r2SCAN+rVV10 predicts that HfZrVSe6 (P312) has an average DOS within approximately ±0.2 eV of the Fermi level of 0.377 states/eV per atom, a spin polarization around the Fermi energy of 74.24 % and a largest on-site spin moment of 1.509 μ_B. r2SCAN gives In3As2Sb (Immm) ((001)-plane biaxial strain: +3%, cell clamped out of plane) an average DOS within approximately ±0.2 eV of the Fermi level of 0.576 states/eV per atom, an E(ε) − E(0) of 18.36 meV/atom and a half-trace of the in-plane stress tensor (compression negative) of 3.629 GPa. LDA predicts that simple cubic arsenic has an average DOS within approximately ±0.2 eV of the Fermi level of 0.399 states/eV per atom and a ⟨v_F⟩ of 16.75 10⁵ m/s. r2SCAN gives CrNb3C2N2 (P3m1) an average DOS within approximately ±0.2 eV of the Fermi level of 0.308 states/eV per atom. TM gives CuInSn2O6 (R3) an average DOS within approximately ±0.2 eV of the Fermi level of 0.735 states/eV per atom. mBEEF gives Ti2Ag (I4/mmm) (under uniaxial strain of -1.5% in the [001] direction) an average DOS within approximately ±0.2 eV of the Fermi level of 0.472 states/eV per atom and a ⟨v_F⟩ of 4.153 10⁵ m/s. r2SCAN+rVV10 gives Ru3GaC (Pm-3m) (on the lattice of Co3GaC) an average DOS within approximately ±0.2 eV of the Fermi level of 0.625 states/eV per atom. PBEsol gives Cs2UI6 (Fm-3m) (remark: doubtful) an average DOS within approximately ±0.2 eV of the Fermi level of 1.306 states/eV per atom and a spin polarization around the Fermi energy of 100 %. vdW-DF2 predicts that Ba2IrO6 (Fm-3m) (biaxial ε_∥ = +1.5%, (110) plane) has an average DOS within approximately ±0.2 eV of the Fermi level of 0.646 states/eV per atom. LDA gives Nb3Pb2 (P4/mbm) an average DOS within approximately ±0.2 eV of the Fermi level of 0.776 states/eV per atom. rev-vdW-DF2 gives TaRh2Al (P4/mmm) (-3% strain along [110], no Poisson relaxation) an average DOS within approximately ±0.2 eV of the Fermi level of 0.487 states/eV per atom, a ⟨v_F⟩ of 6.138 10⁵ m/s, an E(ε) − E(0) of 15.00 meV/atom and a stress along the uniaxial loading direction (positive for tension) of -11.26 GPa. HSE12s gives Sc2ZrIn (P4/mmm) an average DOS within approximately ±0.2 eV of the Fermi level of 0.737 states/eV per atom, a ⟨v_F⟩ of 3.934 10⁵ m/s, a polycrystalline shear modulus in the Voigt-Reuss-Hill approximation of 45.93 GPa, a Young's modulus E in the Hill approximation of 114.7 GPa, an elastic constant C11 of 140.5 GPa and an elastic constant C12 of 24.53 GPa. rMS-RPBEl gives CaNiSnGe2 (I4mm) an average DOS within approximately ±0.2 eV of the Fermi level of 0.349 states/eV per atom. PBEsol predicts that TiNbMo5 (Fmm2) (under uniaxial strain of +1% in the [010] direction) has an average DOS within approximately ±0.2 eV of the Fermi level of 0.813 states/eV per atom, an E(ε) − E(0) of 1.134 meV/atom and a stress along the uniaxial loading direction (positive for tension) of 2.445 GPa. PBEsol gives Mg3La3Pt2Pd (P-62m) (biaxial ε_∥ = -1%, (0001) plane) an average DOS within approximately ±0.2 eV of the Fermi level of 0.721 states/eV per atom, an E(ε) − E(0) of 1.177 meV/atom and a half-trace of the in-plane stress tensor (compression negative) of -0.812 GPa. HLE17 predicts that cubic perovskite lanthanum cobaltite has an average DOS within approximately ±0.2 eV of the Fermi level of 0.901 states/eV per atom and a spin polarization around the Fermi energy of -80.79 %. HSE06 gives Fe3N (triiron nitride) (P-6m2) an average DOS within approximately ±0.2 eV of the Fermi level of 0.329 states/eV per atom, a spin polarization around the Fermi energy of -66.37 % and a largest on-site spin moment of 3.051 μ_B. As measured, Fe3N (P6322) has an ordered moment of 2.2 μB (powder, for Fe, 4.2 K, time-of-flight neutron diffraction). optB88-vdW gives AuCu2GaS4 (I-42m) an average DOS within approximately ±0.2 eV of the Fermi level of 0.653 states/eV per atom. LDA gives V2Fe (P-3m1) an average DOS within approximately ±0.2 eV of the Fermi level of 1.034 states/eV per atom and a ⟨v_F⟩ of 2.990 10⁵ m/s. LDA gives RbAuF4 (P4/mmm) (at 10 GPa) an average DOS within approximately ±0.2 eV of the Fermi level of 0.151 states/eV per atom. r2SCAN gives CoNi3Ge2 (P4mm) an average DOS within approximately ±0.2 eV of the Fermi level of 0.625 states/eV per atom. LDA predicts that Cr3Co (Pm-3n) (under uniaxial strain of +1.6% in the [001] direction) has an average DOS within approximately ±0.2 eV of the Fermi level of 1.640 states/eV per atom, a spin polarization around the Fermi energy of -3.80 % and a largest on-site spin moment of 0.380 μ_B. rVV10 gives HfTiZr4In4 (P4/m) (remark: doubtful: the run may have ended in a false, metastable or unconverged electronic or spin state) an average DOS within approximately ±0.2 eV of the Fermi level of 1.388 states/eV per atom and a largest on-site spin moment of 0.000 μ_B. PBEsol gives Nb3Pt4 (I4/mmm) an average DOS within approximately ±0.2 eV of the Fermi level of 0.640 states/eV per atom. r2SCAN gives BaCaTaNbO6 (F-43m) (+3% uniaxial strain along [001], other dimensions held) an average DOS within approximately ±0.2 eV of the Fermi level of 0.275 states/eV per atom, an E(ε) − E(0) of 12.30 meV/atom and a stress along the uniaxial loading direction (positive for tension) of 9.348 GPa. MS2 gives Ge3Si4C3 (R3m) an average DOS within approximately ±0.2 eV of the Fermi level of 0.117 states/eV per atom. vdW-DF3-opt2 predicts that Rb4PtAs2 (R-3m) (at a pressure of 3 GPa) has an average DOS within approximately ±0.2 eV of the Fermi level of 0.862 states/eV per atom. HSE03+SOC gives Cs2NaZnF6 (Fm-3m) (biaxial ε_∥ = +0.5%, (111) plane) (remark: doubtful: the average over energy may be far from the value at the Fermi level itself, and can even change the other way) an average DOS within approximately ±0.2 eV of the Fermi level of 0.875 states/eV per atom. PBEsol predicts that Ti6C (P-31m) has an average DOS within approximately ±0.2 eV of the Fermi level of 0.946 states/eV per atom, a polycrystalline shear modulus in the Voigt-Reuss-Hill approximation of 69.68 GPa, a Young's modulus E in the Hill approximation of 177.7 GPa, an elastic constant C11 of 231.9 GPa, an elastic constant C12 of 77.50 GPa and an elastic constant C13 of 82.66 GPa. r2SCAN predicts that PtNi2Ge4 (R-3m) (biaxial ε_∥ = -1.2%, (0001) plane) has an average DOS within approximately ±0.2 eV of the Fermi level of 0.319 states/eV per atom, an E(ε) − E(0) of 3.925 meV/atom and a half-trace of the in-plane stress tensor (compression negative) of -3.529 GPa. HSE06 predicts that HfZr2Ag (P4/mmm) has an average DOS within approximately ±0.2 eV of the Fermi level of 0.561 states/eV per atom and a ⟨v_F⟩ of 3.362 10⁵ m/s. LDA predicts that Zr3WSe6 (R-3) has an average DOS within approximately ±0.2 eV of the Fermi level of 0.613 states/eV per atom.